According to LDA, the (11-20) surface of Pb2STe (R-3m) (4.4 Å film) (remark: doubtful: it includes the strain energy of another functional's geometry) has a specific surface energy of 0.38 J m⁻².

At the PBE level, a (010) thin film of ZrSi (about 8 Å thick, with tin in place of the outermost silicon) shows a WF of 4.14 eV.

According to PET-OMat-S (machine-learned potential), the (100) surface of InGa2Bi3 (I-4m2) (7.0 Å film) has a specific surface energy of 0.29 J m⁻².

According to HSEsol, a free-standing 2D crystal of β-V$_2$O$_5$ (2-layer stack) has a conduction band minimum below the vacuum level of 7.10 eV. Measurements on V2O5 (Pmmn) find an electron affinity of 6.46 eV.

According to PBE, the (100) surface of ZnSiO3 (C2/m) (10.0 Å film) has an average distance from each atom to its closest neighbor of 1.794 Å, an extent of the slab's atomic coordinates along the surface normal of 8.270 Å and a minimum nearest-neighbour distance of 1.708 Å.

According to HSE06@PBE, the (010) surface of GeSi$_7$ (Cmm2) (9.5 Å thick hydrogen-passivated film) has an ionization potential (IP) of 4.89 eV.

At the r2SCAN level, V substituting for Ti in TiGeO4 (C2/c) (1 in 4) shows a total spin moment per cell of 1 μB and a maximum site-projected spin moment of 1.032 μB.

At the r²SCAN+D3(BJ)-ATM+SOC level, a free-standing 2D crystal of 1T-TiTe$_2$ (P$\bar{3}$m1) (5-layer stack) shows a WF of 4.89 eV. In the lab, TiTe2 (1T-CdI2 type, P-3m1) shows a work function of 5.5 eV ((001) face, very-low-energy electron diffraction).

According to r²SCAN+SOC, Hf$_\text{Sc}$ in fcc Sc (substituted fraction x = 1/27) has a substitution energy of 0.07 eV.

At the PBE+D3(BJ) level, HfSnSe$_4$ (C2/m) (remark: doubtful) shows an electronic density of states near the Fermi level (within about 0.4 eV) of 0.231 states/eV per atom.

According to AM05, a neutral Hf vacancy in TiHfCN (R3m) (64-atom cell) (remark: doubtful) has an electronic density of states near the Fermi level (within about 0.4 eV) of 0.211 states/eV per atom.

According to rev-vdW-DF2, a free-standing 2D crystal of CoNiBr$_4$ (P2/m) (number of layers: 1) has an ionization potential (IP) of 5.97 eV.

At the PBEsol level, a (100) thin film of WGeSi (approximately 8 Å thick) shows an electronic density of states near the Fermi level (within about 0.2 eV) of 0.547 states/eV per atom.

According to r2SCAN, the (0001) surface of akimotoite (MgSiO3) (R-3) (4.6 Å film) has an average distance from each atom to its closest neighbor of 1.802 Å, an extent of the slab's atomic coordinates along the surface normal of 3.095 Å and a minimum nearest-neighbour distance of 1.783 Å.

At the MACE-MPA-0 (machine-learned potential) level, the (001) surface of Pd$_4$Se (P$\bar{4}$2$_1$c) (5.6-Å-thick slab) shows a specific surface energy of 0.99 J m⁻².

According to PET-OMat-S+D3(BJ) (machine-learned potential), a neutral Cu interstitial in HfZrSe4 (P-3m1) (24-atom cell, from the pure elements) has an energy of formation of 0.30 eV.